Computed values

Task: estimate the SCAN+rVV10 result for Cu4SSeTe2 (P3m1) (biaxially strained by +1% in the (10-10) plane).
Answer: density of states within about 0.2 eV of the Fermi level 0.708 states/eV per atom

Q: What does LDA give for AgF6K (R-3m) (under an applied pressure of 1.5 GPa)?
A: The static permittivity is 5.

Task: estimate the r²SCAN result for Ga2AlNP2 (I-4m2) (+1.5% uniaxial strain along [001]).
Answer: energy relative to the unstrained cell 1.373 meV/atom and uniaxial stress, positive in tension 1.826 GPa

Task: estimate the MACE-MPA-0 (machine-learned potential) result for TaW4 (R-3m).
Answer: energy of formation -0.1 eV/atom

Task: estimate the r²SCAN result for MoNb3Ti2 (Amm2).
Answer: density of states within about 0.2 eV of the Fermi level 1.517 states/eV per atom, Drude plasma energy (mean over directions) 5.118 eV and resistivity times mean free path, ρλ (mean over directions) 6.822 10⁻¹⁶ Ω m²

Q: What does vdW-DF-C09 give for As2MgO6 (P-31m)?
A: The volume is 10 Å³/atom.

Q: What does r²SCAN give for CrN2 (P6_3/mmc)?
A: The lattice constant a is 2.714 Å, the lattice constant c is 7.320 Å, the density is 5.691 g/cm³ and the mean distance to the nearest neighbour is 1.540 Å.
In the lab, it shows a = 2.747, c = 7.367 Å (synchrotron X-ray diffraction at 0.1 MPa).

Q: What does PBEsol give for F3O3Rb3W (R3)?
A: The static permittivity is 8.

Q: What does HSE12s give for OSc3Sn (Pm-3m)?
A: The density of states within about 0.4 eV of the Fermi level is 0.828 states/eV per atom.

Task: estimate the evGW0@r2SCAN result for AlB3N4 (P-4m2) (+3% strain along the [110] axis, no transverse cell relaxation).
Answer: theoretical smallest direct gap 5.028 eV

Task: estimate the HSE06 result for AlAsGa3N3 (Pm).
Answer: volume 14 Å³/atom

Q: What does HSE06 give for Al2MgSrZn (I-4m2) (at the lattice parameters of SrMgZnGa2)?
A: The theoretical band gap is 0.0 eV.

Q: What does HSE06 give for Ga2MgSrZn (I-4m2) (biaxially strained by +1.5% in the (110) plane) (remark: without LO-TO splitting)?
A: The top optical phonon is 232 cm-1.

Q: What does PET-OMat-S (machine-learned potential) give for IrRhCdPb (F-43m) (on the lattice of IrRhCdGa) (remark: without LO-TO splitting)?
A: The top optical phonon is 210 cm-1.

Task: estimate the HSE06 result for As2LaNiPd (I-4m2).
Answer: density of states within about 0.2 eV of the Fermi level 0.271 states/eV per atom

Q: What does LDA give for As2CsF8Rb (C2)?
A: The mean electron mass is 1.84 m_e.

Q: What does HSEsol give for O2SrV (R-3m) (remark: not the ground state)?
A: The volume is 13 Å³/atom.

Task: estimate the r²SCAN result for ordered Hf0.5Zr0.5W2 (F-43m).
Answer: density of states within about 0.2 eV of the Fermi level 0.384 states/eV per atom, Drude plasma energy (mean over directions) 4.599 eV and resistivity times mean free path, ρλ (mean over directions) 15.95 10⁻¹⁶ Ω m²

Task: estimate the rVV10 result for AlInSi2S6 (Cm) (+2.4% uniaxial strain along [100], other dimensions held).
Answer: energy relative to the unstrained cell 2.247 meV/atom and uniaxial stress, positive in tension 1.305 GPa

Q: What does HSE06 give for MoSe6SnW (Cm)?
A: The theoretical smallest direct gap is 0.957 eV.

Task: estimate the r²SCAN result for Ta2O5 (C2/m) (at 3 GPa).
Answer: lowest optical phonon at the zone centre (negative if imaginary) -109.1 cm⁻¹, mean electronic relative permittivity 4.915 and long-wavelength refractive index (mean over directions) 2.217
Measurements on Ta2O5 (phase not stated) at ambient pressure find an electronic permittivity of 4.84 (refractive index squared) and a refractive index of 2.24 (single crystal, at 514.5 nm).

Task: estimate the PET-OMAD-S (machine-learned potential) result for Mg2HfZr3In6 (I4mm) (at 3 GPa).
Answer: volume 21 Å³/atom

Task: estimate the HSE06 result for Sr2GaAuN (P4/mmm).
Answer: density of states within about 0.2 eV of the Fermi level 0.404 states/eV per atom

Q: What does PET-OMAD-S (machine-learned potential) give for Al2S3 (Imm2)?
A: The shear modulus (Hill average) is 22.20 GPa, the Young's modulus (Hill average) is 53.79 GPa, the Poisson's ratio (Hill average) is 0.211, the longitudinal speed of sound in a polycrystal is 5.089 km/s, the transverse speed of sound in a polycrystal is 3.079 km/s and the elastic Debye temperature is 365.6 K.